Computed values

formula, space group, system, experimental value, theory, remark, result
Cs2ZnCl3F2, Amm2, -0.5% uniaxial strain along [010], -, DFT-PBEsol, -, electronic DOS in a window of about ±0.2 eV centered on the Fermi energy 0.879 states/eV per atom; E_strained − E_unstrained 0.050 meV atom⁻¹; axial stress under uniaxial loading (tensile positive) -0.071 GPa
zinc molybdenum oxide (ZnMoO3), R-3, -, -, DFT-PBEsol, without LO-TO splitting, top zone-centre optical mode 683 cm⁻¹
A-lanthana, -, -, Debye temperature 433 K, DFT (r2SCAN), -, elastic modulus C33 133.8 GPa; elastic modulus C44 63.77 GPa; polycrystalline Poisson's ratio ν (Hill average) 0.343; longitudinal sound velocity vl (polycrystalline) 5.215 km/s; vt (polycrystal) 2.547 km/s; Debye temperature derived from elastic moduli 335.1 K
francium silver sulfide (FrAg3S2), P-3m1, -, -, DFT (r2SCAN), -, formation energy from the elements -0.53 eV atom⁻¹
Ta7In intermetallic, Cmmm, P = 3 GPa, -, DFT (r2SCAN), -, longest In–neighbour distance in the first coordination sphere 3.381 Å; volume strain εV -1.582 %
Ti3RuZn2 intermetallic, P4/mmm, -, -, DFT-PBEsol, -, atomic volume 14.6 A^3/atom
copper germanide (Cu2Ge), Pnma, -, -, DFT (r2SCAN), -, electronic DOS in a window of about ±0.4 eV centered on the Fermi energy 0.293 states/eV per atom; ΔE relative to Fm-3m -41.49 meV atom⁻¹
CaInNO, Pca21, -, -, DFT (r2SCAN), doubtful, hole effective mass (harmonic mean over directions) 2.028 m0
TiMn2Ga, Fm-3m, -, -, DFT-PBEsol, doubtful, Debye temperature derived from elastic moduli 476.8 K
infinite-layer CaCuO2, -, -, "a = 3.853, c = 3.177 Å (powder)", DFT (r2SCAN), -, lattice parameter a 3.843 Å; lattice constant c 3.170 Å; ρ 4.809 g/cm³; average nearest-neighbor distance ⟨dNN⟩ 2.064 Å
platinum monosulfide, P4_2/m, (100) in-plane biaxial strain of +2%, "PtS (tetragonal, B17, P42/mmc): band gap 0.64 eV (polycrystal, thermal gap, p-type)", hybrid DFT (HSE06), -, calculated minimum direct band gap 1.114 eV; E_strained − E_unstrained 10.21 meV atom⁻¹; mean biaxial stress (tension positive) 4.607 GPa
InAl11O17, P63/mmc, +1% biaxial strain in the (10-10) plane, -, DFT-PBEsol, without LO-TO splitting, top zone-centre optical mode 985 cm⁻¹
Ti4Mn3Ru intermetallic, Pmmm, (001) in-plane biaxial strain of -0.8%, -, PET-OMat-S (machine-learned potential), -, E_strained − E_unstrained 1.413 meV atom⁻¹; mean biaxial stress (tension positive) -2.094 GPa
NaGeBiTe3, P3m1, uniaxial strain ε = +1% along [0001], -, rMGGAC, -, conduction-band effective mass 0.26 m0
Sc4BAs2, I4/mmm, -, -, DFT (LDA), -, electronic DOS in a window of about ±0.2 eV centered on the Fermi energy 0.640 states/eV per atom
BaSr4Mg intermetallic, Amm2, -, -, hybrid DFT (HSE06), -, calculated band gap Eg 0.00 eV